First-principles data

[MACE-MPA-0+D3(BJ) (machine-learned potential)] Tl3BiCl6 (thallium bismuth chloride) (space group Fm-3m, no. 225): cell volume per atom = 36.5 Å3/atom
[DFT (PBE)] InAlPAs (space group R3m, no. 160), (11-20) in-plane biaxial strain of -0.8%: cell volume per atom = 24.7 Å3/atom
[DFT (PBE)] Sn2STe (space group P4/mmm, no. 123), at the lattice parameters of Pb2STe: calculated energy band gap = 0.00 eV
[SevenNet-l3i5 (machine-learned potential)] RuCo5Cu (space group P-6m2): K0 = 197 GPa
[PBE+U] Fe2VF9 (iron vanadium fluoride) (space group P-3m1, no. 164): cell length a = 5.530 angstrom, length of lattice vector c = 6.770 angstrom
[r2SCAN+rVV10] CrNbS4 (space group P-6m2), -2.4% biaxial strain in the (0001) plane (remark: doubtful): average DOS within approximately ±0.2 eV of the Fermi level = 0.396 states/eV per atom, strain-induced change in total energy = 17.07 meV per atom, mean in-plane normal stress in the tension-positive convention = -6.606 GPa
[PBE+D3(BJ)] MgS (magnesium sulfide) (space group F-43m, no. 216) (remark: without LO-TO splitting): ω_max(Γ) = 343 cm-1; vs lab value: MgS (Fm-3m): highest zone-centre phonon = 240 cm⁻¹ (infrared spectroscopy)
[SevenNet-0 (machine-learned potential)] MgHg2STe2 (space group Imm2, no. 44) (remark: without LO-TO splitting): ω_max(Γ) = 274 cm-1
[GW (G0W0 from PBE)] α-MgCl2 (space group R-3m, no. 166): calculated Eg (direct) = 8.138 eV; vs lab value: band gap = 9.2 eV
[PBEsol+D3] In8N7Sb (space group Cm, no. 8): average DOS within approximately ±0.4 eV of the Fermi level = 0.090 states/eV per atom
[DFT-LDA] beta-Sn3N4 (space group P6_3/m, no. 176) (remark: doubtful: the gap is so narrow that the bands may be inverted): harmonic mean of the directional hole effective masses = 3.824 m_0
[DFT (PBE)] HfSi2O6 (space group C2, no. 5), (001) in-plane biaxial strain of +1.6%, no out-of-plane cell relaxation (remark: doubtful): harmonic mean of the directional hole effective masses = 2.691 m_0